Calculated properties

With r²SCAN+D3(BJ)-ATM, we obtain for La$_3$AuCu$_2$ (space group P4/mmm) a calculated band gap of 0.0 eV.
Calculations on Li$_2$TlPBr$_6$ (space group R-3) with MACE-MPA-0 (machine-learned potential) yield a formation energy of -1.0 eV/atom.
With GW (G₀W₀@r²SCAN), we obtain for calcium fluoride (CaF$_2$) (space group Fm-3m) a calculated smallest direct gap of 11.14 eV. In the lab, CaF2 (Fm-3m) shows a smallest direct gap of 12.1 eV (far-UV reflectance).
With PBEsol, we obtain for AlInS$_2$ (space group R-3m) a formation energy of -0.8 eV/atom.
With PBEsol, we obtain for Nb4CuGa (space group I422) a formation energy of -0.1 eV/atom.
With PBEsol, we obtain for La$_4$Pd$_3$PtBi$_4$ (space group P-43m) a shear modulus (Hill average) of 36.25 GPa, a Young's modulus (Hill average) of 94.73 GPa, an elastic constant C11 of 143.9 GPa, an elastic constant C12 of 50.59 GPa, an elastic constant C44 of 30.58 GPa and a Poisson's ratio (Hill average) of 0.307.
With r²SCAN+D3(BJ), we obtain for PS$_2$ (space group C2/m) a density of 2.762 g/cm³, a mean distance to the nearest neighbour of 2.082 Å, a lattice constant a of 12.98 Å, a lattice constant b of 3.525 Å, a lattice constant c of 5.424 Å and a β of the conventional cell of 112.9 °.
With MN12-SX, we obtain for In$_4$Al$_2$AsPSb$_4$ (space group C2) (external pressure of 1 GPa) a calculated band gap of 0.5 eV.